Computed values

Task: estimate the DFT (r2SCAN) result for CaO2 (C2/c) (+3% uniaxial strain along [010]) (remark: without LO-TO splitting).
Answer: top optical phonon 891 cm⁻¹

Q: What does HISS give for Cu₂GeSe₂Te₂Zn (Fmm2) (keeping the Cu₂CdGeSe₂Te₂ lattice) (remark: doubtful)?
A: The computed band gap is 0.5 eV.

Task: estimate the hybrid DFT (HSE06) result for AsBr₂ISr₃ (P4/mmm).
Answer: bulk modulus 29 GPa

Task: estimate the GFN1-xTB (tight binding) result for Ag₂Cl₄Zn (I4̄).
Answer: volume 27 Å³ per atom

Task: estimate the PET-OMat-S (machine-learned potential) result for C₆Si₅Ti (P3m1).
Answer: bulk modulus 195 GPa

Q: What does DFT (PBEsol) give for AsHf (R3m) (remark: doubtful)?
A: The mean Fermi velocity is 3.634 10⁵ m/s.

Task: estimate the DFT (PBEsol) result for D022 Ni₃V (I4/mmm) ((001) in-plane biaxial strain of +0.75%).
Answer: volume 11 Å³ per atom
When unstrained Ni3V (I4/mmm) is measured, the volume is 11.14 Å³/atom (diffraction).

Task: estimate the PET-MAD-S 1.6 (machine-learned potential) result for CGeSn₆ (P3m1) ((0001) in-plane biaxial strain of +1.2%).
Answer: lowest optical phonon at the zone centre (negative if imaginary) 27.38 cm⁻¹

Task: estimate the evGW0@PBEsol result for CLaN₂O₂Y (P3m1) (at 20 GPa).
Answer: computed band gap 5.4 eV

Task: estimate the HISS result for NbO₁₀P₂Ta (Amm2).
Answer: computed smallest direct gap 5.460 eV, hole mass (harmonic mean over directions) 2.247 m_e, shear modulus (Hill average) 47.98 GPa, Young's modulus (Hill average) 129.4 GPa, Poisson's ratio (Hill average) 0.349 and longitudinal speed of sound in a polycrystal 6.821 km/s

Task: estimate the SevenNet-l3i5+D3(BJ) (machine-learned potential) result for Sr2HFCl2 (P-4m2).
Answer: lowest optical phonon at the zone centre (negative if imaginary) 97.81 cm⁻¹

Task: estimate the hybrid DFT (HSE06) result for Cu₂LaSi₃ (P6/mmm).
Answer: elastic constant C33 226.6 GPa, elastic constant C44 44.53 GPa, Poisson's ratio (Hill average) 0.307, longitudinal speed of sound in a polycrystal 5.369 km/s, transverse speed of sound in a polycrystal 2.835 km/s and elastic Debye temperature 372.6 K

Q: What does DFT (r2SCAN) give for B₂FeRe (Amm2) (keeping the MnFeB₂ lattice)?
A: The density of states within about 0.2 eV of the Fermi level is 0.423 states/eV per atom, the mean Fermi velocity is 4.387 10⁵ m/s, the spin polarisation near the Fermi level is -37.14 % and the largest spin moment on one atom is 1.850 μB.

Task: estimate the DFT (r2SCAN) result for BaH₄P₄Sr₃ (Imm2) (remark: without LO-TO splitting).
Answer: top optical phonon 2478 cm⁻¹

Task: estimate the DFT (r2SCAN) result for Sc3ZrCu2 (P4/mmm) (+2.4% biaxial strain in the (001) plane).
Answer: strain normal to the (001) plane -2.165 %

Q: What does hybrid DFT (HSE06) give for B27 hafnium monoboride?
A: The density of states within about 0.2 eV of the Fermi level is 0.300 states/eV per atom.

Q: What does TM give for GaPdSn (F4̄3m)?
A: The volume is 20 Å³ per atom.

Task: estimate the DFT (r2SCAN) result for RuPdGe2 (P4/mmm).
Answer: volume 15 Å³ per atom

Q: What does PBEsol+D3 give for BN₄PSi (R3) (remark: without LO-TO splitting)?
A: The top optical phonon is 1385 cm⁻¹.

Task: estimate the DFT (PBEsol) result for AgCdH₆Ir (F4̄3m) (keeping the NaCdIrH₆ lattice).
Answer: lowest optical phonon at the zone centre (negative if imaginary) -381.4 cm⁻¹

Q: What does DFT (r2SCAN) give for AgAsN₂ (I4̄2d) (remark: doubtful)?
A: The mean electronic relative permittivity is 6.762 and the long-wavelength refractive index (mean over directions) is 2.600.

Q: What does PET-MAD-S 1.6 (machine-learned potential) give for AgGaZr₂ (P4/mmm)?
A: The bulk modulus is 100 GPa.

Q: What does DFT (r2SCAN) give for Mn2Fe4Al5Sn (Imm2)?
A: The density of states within about 0.4 eV of the Fermi level is 0.530 states/eV per atom, the spin polarisation near the Fermi level is -41.42 %, the highest zone-centre vibration of the computed cell is 382.2 cm⁻¹, the largest spin moment on one atom is 3.048 μB and the energy of mixing from MnFe2Sn3 and MnFe2Al3 in the Cmmm structure is -8.207 meV/atom.

Task: estimate the DFT (r2SCAN) result for Cu₂O₂Sr (I4₁/amd) (-0.8% uniaxial strain parallel to [110]) (remark: without LO-TO splitting).
Answer: top optical phonon 609 cm⁻¹

Q: What does hybrid DFT (HSE06) give for AlIn₂N₂Sb (P3m1)?
A: The energy of formation is -0.1 eV per atom.

Q: What does MACE-MPA-0 (machine-learned potential) give for Al₄GaPSb₄ (R3m) ((0001) in-plane biaxial strain of +3%)?
A: The energy relative to the unstrained cell is 16.78 meV/atom and the mean in-plane stress, positive in tension is 3.076 GPa.

Task: estimate the hybrid DFT (HSE06) result for MoTaW₂ (C2/m).
Answer: volume 16 Å³ per atom

Q: What does hybrid DFT (HSE06) give for GeLi₂PbS₄ (I4̄2m)?
A: The lattice constant a is 6.509 Å, the lattice constant c is 7.876 Å, the density is 4.200 g/cm³, the mean distance to the nearest neighbour is 2.380 Å and the mean distance from Li to its 4 nearest neighbours is 2.454 Å.
In the lab, it shows a = 6.522, c = 7.76 Å (tetragonal, 173 K) and a density of 4.244 g/cm³ (tetragonal, 173 K, calculated from X-ray cell).

Task: estimate the HSEsol result for SiTi₃ (Pm3̄m) (remark: doubtful).
Answer: mean Fermi velocity 2.909 10⁵ m/s

Task: estimate the DFT-LDA result for Nb₄Pt (R3̄m).
Answer: density of states within about 0.2 eV of the Fermi level 1.080 states/eV per atom

Task: estimate the hybrid DFT (HSE06) result for CuSn₂ (Fm3̄m) (remark: doubtful).
Answer: density of states within about 0.2 eV of the Fermi level 0.458 states/eV per atom and mean Fermi velocity 11.77 10⁵ m/s

Task: estimate the DFT-LDA result for AlCu₂Pt₂ (I4/mmm) (remark: doubtful: it includes the strain energy of another functional's geometry).
Answer: energy of formation -0.5 eV per atom